We ran PBE on BaAlGe (P-6m2) (+0.75% biaxial strain in the (0001) plane) and found that its out-of-plane strain ε_⊥ for the (0001) orientation is -0.431 %.
When TaNb₃VN₅ (#160) is calculated with PET-MAD-S 1.6 (machine-learned potential), the Hill shear modulus is 86.81 GPa, the Young's modulus E in the Hill approximation is 233.4 GPa, the elastic stiffness coefficient c11 is 342.4 GPa, the elastic stiffness coefficient c12 is 173.5 GPa, the elastic stiffness coefficient c13 is 221.9 GPa and the elastic stiffness coefficient c33 is 332.1 GPa.
When L10 PtPd is calculated with r2SCAN, the electronic DOS in a window of about ±0.2 eV centered on the Fermi energy is 1.749 states/eV per atom and the ⟨v_F⟩ is 3.404 10⁵ m/s.
We ran PBEsol on LuScO3 (P3m1) and found that its ε(0) is 21.
When Nb₄C₃Si MAX phase is calculated with PET-MAD-S 1.6 (machine-learned potential), the volume per atom is 13 Å³ per atom.
When Ru4GeSi3 (R3) is calculated with r2SCAN (remark: doubtful: the gap is so narrow that the bands may be inverted), the directionally averaged hole effective mass (harmonic mean) is 1.337 m0.
We ran GW (G₀W₀@PBE) on GaAl₂As₃ (#156) (+1.2% (0001) biaxial strain) and found that its computed E_g (direct) is 1.559 eV.
We ran PBE on SrSnS₃ (#62) and found that its electron effective mass is 0.66 m0.
Experimentally, As (R-3m) has a bulk modulus of 41.2 GPa (single crystal, single-crystal X-ray diffraction in helium at room temperature). We ran LDA on As (arsenic) (#221) and found that its bulk modulus B_0 is 94 GPa.
When CdHgSeTe (#156) is calculated with PET-OMat-S (machine-learned potential) (remark: without LO-TO splitting), the maximum zone-center phonon frequency (no LO-TO splitting) is 148 cm^-1.
In the lab, ScSb (Fm-3m) shows a volume of 25.14 Å³/atom (diffraction). We ran PBEsol on rock-salt scandium monoantimonide (#225) and found that its volume per atom is 25 Å³ per atom.
We ran SevenNet-0 (machine-learned potential) on Zn2Sn3O8 (P63mc) (-1% biaxial strain in the (0001) plane) and found that its volume per atom is 13 Å³ per atom.
We ran r2SCAN on ZrW₃Si₈ (#8) (remark: doubtful: it includes the strain energy of another functional's geometry) and found that its formation enthalpy is -0.1 eV per atom.
When ordered Ge₀.₂₅Si₀.₇₅ (#156) (+3% (0001) biaxial strain, out-of-plane dimension fixed) is calculated with PBE (remark: doubtful: the gap is so narrow that the bands may be inverted), the electron effective mass is 0.11 m0.
We ran SevenNet-0+D3(BJ) (machine-learned potential) on In₃GaSe₃S (#156) and found that its formation enthalpy is -0.5 eV per atom.
We ran PBE on Zn₂Cd₂SSeTe₂ (#25) and found that its formation enthalpy is -0.5 eV per atom.
When ordered WS₁.₂₅Se₀.₇₅ (#156) (-3% (0001) biaxial strain) is calculated with GFN1-xTB (tight binding), the volume per atom is 17 Å³ per atom.
We ran HSE06@PBE on LaYAl₂O₆ (#121) and found that its computed band gap is 5.5 eV.
We ran r2SCAN+rVV10 on AgSb₂AlS₅ (#156) and found that its volume per atom is 21 Å³ per atom.
When CdAl4As4S (R3m) is calculated with r2SCAN, the directionally averaged hole effective mass (harmonic mean) is 0.327 m0.
When TiGeSi (#43) ([010] axis strained uniaxially by +1%) is calculated with MACE-MPA-0 (machine-learned potential), the volume per atom is 15 Å³ per atom.
We ran PBE+D3 on ZnHgSeTe (R3m) (remark: without LO-TO splitting) and found that its maximum zone-center phonon frequency (no LO-TO splitting) is 175 cm^-1.
When In₂GaP₃ (#44) is calculated with r2SCAN (remark: without LO-TO splitting), the maximum zone-center phonon frequency (no LO-TO splitting) is 366 cm^-1.
We ran HSE06@PBE on Ca₂SeSO₆ (#31) (+3.6% (001) biaxial strain, out-of-plane dimension fixed) and found that its computed band gap is 5.7 eV.
We ran PBE on HfTi5C3N3 (Pm) (+1.5% shear strain between [001] and [010]) and found that its electronic DOS in a window of about ±0.4 eV centered on the Fermi energy is 0.320 states/eV per atom, its energy relative to the unstrained structure is 1.395 meV/atom and its shear stress τ is 2.882 GPa.
When Ti₃Zn (#25) (-1.5% (001) biaxial strain) is calculated with PET-OMat-S (machine-learned potential), the volume per atom is 16 Å³ per atom.
We ran PBE on ZrNb₂MoN₄ (#8) and found that its formation enthalpy is -0.9 eV per atom.
When ordered Si₀.₅Sn₀.₅ (#221) is calculated with PET-OMat-S (machine-learned potential), the structural energy difference relative to the Pm form is 318.2 meV/atom.
When GeTi₃O₈ (#149) is calculated with r2SCAN, the computed band gap is 4.0 eV.
We ran PBEsol on NaNiSe₂ (#15) and found that its volume per atom is 21 Å³ per atom.
We ran PBEsol on CaMg₂N₂ (calcium magnesium nitride) (#164) and found that its electron effective mass is 0.22 m0.
We ran PET-OMat-S (machine-learned potential) on baddeleyite titanium(IV) oxide (-0.5% (010) biaxial strain) and found that its energy relative to the unstrained structure is 0.361 meV/atom and its direction-averaged in-plane stress σ_ip (positive for tension) is -1.218 GPa.